Within HSE06, NbPt [P4/nmm] (on the lattice of WPt) is found to have a theoretical bandgap of 0.00 eV. In experiments on unstrained NbPt (phase not stated), the band gap is 0 eV (a metal, no gap).
CsNaSe [P-6m2] was studied in MS-B86bl, where its volume per atom equals 38.5 Å³ per atom. In experiments on CsNaSe (P4/nmm), the volume is 33.56 Å³/atom (diffraction).
Within TASK, RbMgBi [P4/nmm] is found to have a me* of 0.17 m0.
Within PET-MAD-S 1.6 (machine-learned potential), Ca8Cu3Ag [P422] is found to have a lowest zone-center optical phonon frequency (negative if imaginary) of -64.05 cm-1.
Cu2NiCo [P4/mmm] was studied in r²SCAN, where its DOS within ~0.2 eV of EF equals 0.802 states/eV per atom, its mean Fermi velocity ⟨vF⟩ equals 2.877 10⁵ m/s, its degree of spin polarisation around EF equals -67.89 % and its highest spin magnetic moment among all atomic sites equals 2.080 Bohr magnetons.
ordered Mg0.5Zn0.5O [P4/nmm] (+3% strain along the [100] axis, no transverse cell relaxation) was studied in HSE06, where its theoretical lowest direct bandgap equals 4.394 eV. In experiments on Mg0.5Zn0.5O (alloy, P63mc), the band gap is 4.5 eV (film).
Within PBEsol, Mo4SnPb3O16 [R3] is found to have an average high-frequency dielectric constant of 4.561, a long-wavelength index of refraction (isotropic average) of 2.135 and a birefringence (ne − no) of -0.027.
Within LDA, GaBrI2 [P-1] (at 8 GPa) (remark: without LO-TO splitting) is found to have a highest optical phonon frequency at Γ of 286 cm-1.
Within LDA, ordered Zn0.2Cd0.8S0.4Se0.6 [Imm2] is found to have a volume per atom of 25.0 Å³ per atom.
RbCdAs [P4/nmm] was studied in PBEsol, where its volume per atom equals 28.7 Å³ per atom.
Sr2AlAsO6 [Fm-3m] (uniaxial [111] strain of -1%) was studied in PBEsol, where its volume per atom equals 10.7 Å³ per atom.
AgNaSn2Cl6 [R3] was studied in r²SCAN, where its ΔHf equals -1.22 eV per atom.
TaPd [P4/mmm] was studied in r²SCAN, where its phonon contribution to the basal-plane electrical resistivity at 300 K equals 15.10 micro-ohm cm, its phonon-limited electrical resistivity ρc at 300 K equals 12.72 micro-ohm cm, its λ equals 0.510 and its electronic mean free path at T = 300 K equals 5.709 nm.
BeMgSn2P4 [I-42m] was studied in LDA, where its me* equals 0.15 m0.
Within HSE06, Pd3FeAg2 [P4/mmm] is found to have a ΔHf of -0.24 eV per atom.
Within BEEF-vdW, Cu3S [Cmcm] (remark: doubtful: it relaxed to a cell whose proportions differ from the given one's by over 8%) is found to have a ΔHf of 0.08 eV per atom.
Within HISS+SOC, Cu3Au-type Pt3Sn is found to have a volume per atom of 16.0 Å³ per atom. Experimentally, Pt3Sn (Pm-3m) has a volume of 16.00 Å³/atom (diffraction).
Within AM05, NbCrC2 [P4/mmm] is found to have a net magnetic moment μ of 0.44 μB per atom.
Within HISS, NbPt2Cu [P4/mmm] is found to have a volume per atom of 14.8 Å³ per atom.
CsRbHOBr [Cm] was studied in r²SCAN (remark: without LO-TO splitting), where its highest optical phonon frequency at Γ equals 3790 cm-1.
ZnSnS2 [C2/m] was studied in HSE06, where its volume per atom equals 20.9 Å³ per atom.
Within HSEsol, Nb2Mo3 [R-3m] (remark: without LO-TO splitting) is found to have a highest optical phonon frequency at Γ of 260 cm-1.
Within r²SCAN, TiSi3C4 [P3m1] (pressurized to 5 GPa) is found to have a volumetric change of -2.278 %.
AlB2-type ZrB2 was studied in PBEsol, where its ρ × λ parallel to the c axis equals 24.01 10⁻¹⁶ Ω m².
Within r²SCAN, Sc3AlN [Cmmm] is found to have a DOS within ~0.2 eV of EF of 0.535 states/eV per atom.
D1a Ni4W was studied in r²SCAN, where its volume per atom equals 11.4 Å³ per atom. In the lab, Ni4W (I4/m) shows a volume of 11.67 Å³/atom (diffraction).
Within AM05, NbVRh2Pt2Zn2 [C222] is found to have a net magnetic moment μ of 0.05 μB per atom.
Within r²SCAN, MgHg6Se6Te [R3m] (remark: without LO-TO splitting) is found to have a highest optical phonon frequency at Γ of 302 cm-1.
LaGeN2F [Cmcm] (-2.4% uniaxial strain along [100]) was studied in PET-OMat-S (machine-learned potential), where its strain energy equals 3.510 meV/atom and its σ (uniaxial, tension positive) equals -2.863 GPa.
MgScZr [P3m1] was studied in HSE12, where its K0 equals 60 GPa.
Within rVV10, ZrPtSe2Te2 [P3m1] (uniaxial [11-20] strain of -0.75%) is found to have a volume per atom of 26.5 Å³ per atom.
tetragonal perovskite PbTiO3 (uniaxial [100] strain of -1.2%) was studied in HSE06, where its theoretical lowest direct bandgap equals 3.914 eV.